NbZn2 intermetallic in Fd-3m by DFT (PBE) → atomic volume 15 Å^3/atom; vs experiment: NbZn2 (P63/mmc): volume 15.02 Å³/atom (diffraction)
ordered Mg0.75Zn0.25O in Pmm2, biaxial ε∥ = +0.75%, (010) plane by PET-OMat-S (machine-learned potential) → atomic volume 12 Å^3/atom
YAuAl intermetallic in F-43m by r2SCAN meta-GGA → atomic volume 24 Å^3/atom
TiMo intermetallic in Cmmm by DFT-LDA → atomic volume 15 Å^3/atom
MgHfSi2O7 in C2 by MACE-MPA-0 (machine-learned potential) → atomic volume 12 Å^3/atom
lithium tantalum niobium oxide Li2TaNbO6 in Pmm2 by r2SCAN meta-GGA → atomic volume 12 Å^3/atom
BaSrZr2O6 in Amm2 by rigid-ion Morse (force field) (remark: doubtful) → atomic volume 15 Å^3/atom
sodium magnesium vanadium oxide NaMgVO4 in Cmcm by DFT (PBEsol) → atomic volume 12 Å^3/atom
Pb2Sn4SSe5 in Cm, -1% uniaxial strain along [001] by MACE-MPA-0 (machine-learned potential) → atomic volume 28 Å^3/atom
AlScTa2O8 in P2, at 4 GPa by DFT-LDA → atomic volume 10 Å^3/atom
Ga3In3S2Se4 in Cm, -2% [100] uniaxial strain by DFT-LDA → atomic volume 25 Å^3/atom
cobalt iron aluminum germanide Co4Fe2AlGe in P4/nmm by PET-OMat-S (machine-learned potential) → atomic volume 12 Å^3/atom
zinc-blende CdTe in F-43m by DFT-LDA → atomic volume 33 Å^3/atom; vs experiment: volume 34.01 Å³/atom (diffraction)
BaCuBi in P63/mmc, at 1 GPa by DFT (PBEsol) → atomic volume 29 Å^3/atom; vs experiment: BaCuBi (P63/mmc) at ambient pressure: volume 30.43 Å³/atom (diffraction)
niobium molybdenum nitride NbMo7N8 in P3m1 by DFT (PBE) → atomic volume 10 Å^3/atom
cubic SnBaO3, optimized from Pm-3m input geometry by MACE-MPA-0 (machine-learned potential) → atomic volume 15 Å^3/atom; vs experiment: volume 13.87 Å³/atom (diffraction)
yttrium hafnium zirconium oxide Y2HfZrO7 in Cm by MACE-MPA-0 (machine-learned potential) → atomic volume 17 Å^3/atom
ordered Mo0.5W0.5N in P-6m2, ordered, space group P-6m2, 8% unlike pairs by SevenNet-l3i5 (machine-learned potential) → atomic volume 10 Å^3/atom
Ga4TeSe2S in P3m1, -1% [11-20] uniaxial strain by SevenNet-l3i5+D3(BJ) (machine-learned potential) → atomic volume 25 Å^3/atom
zinc-blende Si0.5Ge0.5 in F-43m, pressure: 6 GPa by DFT (PBE) → atomic volume 21 Å^3/atom
iridium platinum nickel silicide IrPtNi6Si8 in Pm by PET-OMat-S (machine-learned potential) → atomic volume 13 Å^3/atom
manganese iron arsenide MnFeAs in P-62m, biaxial ε∥ = +1.5%, (10-10) plane by PET-OMat-S (machine-learned potential) → atomic volume 13 Å^3/atom; vs experiment: unstrained MnFeAs (P-62m): volume 13.38 Å³/atom (diffraction)
RuPt intermetallic in P-6m2, biaxial ε∥ = -3%, (11-20) plane by DFT (PBEsol) → atomic volume 14 Å^3/atom
holmium vanadium silicide HoV4Si8 in I4/mmm by DFT (PBE) → atomic volume 14 Å^3/atom
ordered Ge0.125Si0.875 in Pmm2, pressure: 2 GPa by GFN1-xTB (tight binding) → atomic volume 22 Å^3/atom
MoPtNiAl3 intermetallic in Amm2, +2.4% [100] uniaxial strain by r2SCAN meta-GGA → atomic volume 14 Å^3/atom
TaNbP2 in Imm2 by WC → atomic volume 16 Å^3/atom
ordered In0.375Al0.625N in P3m1, +3% [0001] uniaxial strain by PET-OMAD-S (machine-learned potential) → atomic volume 12 Å^3/atom
ordered CdS0.5Se0.5 in P-4m2 by DFT (PBE) → atomic volume 28 Å^3/atom
Li6NbAsO8 in P2 by vdW-DF-C09 → atomic volume 9 Å^3/atom
tin lead silicide Sn2PbSi in P3m1 by DFT (PBEsol) → atomic volume 32 Å^3/atom
Fe2PtNi in Pmmm by MACE-MPA-0 (machine-learned potential) → atomic volume 13 Å^3/atom